ZrWC2 [P-6m2, no. 187], (11-20)-oriented surface, 7.6 Å film
functional: PBEsol
mean distance to the closest neighbouring atom: 2.109 angstrom
slab thickness between the outermost nuclei: 6.367 angstrom
minimum distance between any two atoms: 1.979 angstrom

ordered InP0.5As0.5 [Cm, no. 8]
functional: PET-OMat-S+D3(BJ) (machine-learned potential)
mean atomic volume: 27.0 Å3/atom

RuIr3O8 [C2/m, no. 12]
functional: MACE-MPA-0 (machine-learned potential)
arithmetic mean of the Voigt and Reuss shear moduli: 83.75 GPa
Young's modulus (Voigt–Reuss–Hill average): 226.4 GPa
Voigt-Reuss-Hill Poisson ratio ν_VRH: 0.352

ordered Zn0.5Cd0.5CO3 [R-3, no. 148]
functional: PBEsol
density: 4.773 g/cm^3
mean distance to the closest neighbouring atom: 1.475 angstrom
lattice parameter along the a axis: 4.804 angstrom
cell parameter along the c axis: 15.55 angstrom
mean bond length at the Cd site for 6-fold coordination: 2.304 angstrom
mean bond length at the Zn site for 6-fold coordination: 2.097 angstrom

CuAl2-type Zr2Rh, (101)-oriented surface, 10.5 Å film
functional: PBEsol
E_surf: 1.94 J m⁻²

ordered GaTe0.5Se0.5 [R3m, no. 160], nanosheet, 4 layers
functional: vdW-DF2
calculated E_g: 0.26 eV
measured: GaTe0.5Se0.5 (alloy, monoclinic, C2/m): band gap = 1.8 eV (nanostructure, photoluminescence)

Co2PtCu4 [R3m, no. 160], under -3.6% of biaxial strain in the (0001) plane
functional: PBEsol
lattice parameter along the a axis: 2.485 angstrom
cell parameter along the c axis: 44.41 angstrom

Ta [Im-3m], V substituting for Ta, 1 in 32
functional: PBE
lattice parameter along the a axis: 3.309 angstrom
average bond length at the dopant site (8 nearest neighbors): 2.818 angstrom
ΔV_atom/V_atom: -0.748 %

GeBi2Se2Te2 [R3m, no. 160], S_Se defect (next to 6 Bi), 1 in 8
functional: LDA
remark: doubtful: the k-points may have missed a band edge, or a crossing of bands
calculated largest E_g near the Fermi energy: 0.258 eV
calculated energy gap between occupied and unoccupied states: 0.258 eV

RuCoSi2 [P2_1, no. 4], (100)-oriented surface, 9.1 Å film
functional: PBE
magnetization M: 0.00 Bohr magnetons per atom

rock-salt ytterbium monosulfide [Fm-3m, no. 225], (001)-oriented surface, 8.5 Å film
functional: HSEsol
remark: 4f levels left out
E_vac − E_VBM: 5.60 eV

chalcopyrite cadmium tin arsenide, (110)-oriented surface, 8.6 Å film
functional: PBEsol
mean distance to the closest neighbouring atom: 2.598 angstrom
slab thickness between the outermost nuclei: 7.331 angstrom
minimum distance between any two atoms: 2.535 angstrom

delafossite CuInO2 [R-3m], neutral O interstitial, 28-atom cell, from the pure elements
functional: PBEsol
defect formation energy: -0.41 eV

Ta2Nb2CN3 [P3m1]
functional: PBE
lattice parameter along the a axis: 3.004 angstrom
cell parameter along the c axis: 11.09 angstrom

Mg3Sn [P6_3/mmc, no. 194], (0001)-oriented surface, 10.3 Å film
functional: PBE
E_surf: 0.51 J m⁻²

rock-salt rubidium bromide
functional: HSE06+D3(BJ)
calculated largest E_g near the Fermi energy: 5.461 eV
calculated energy gap between occupied and unoccupied states: 5.461 eV
measured: band gap = 7.2 eV (NaCl structure)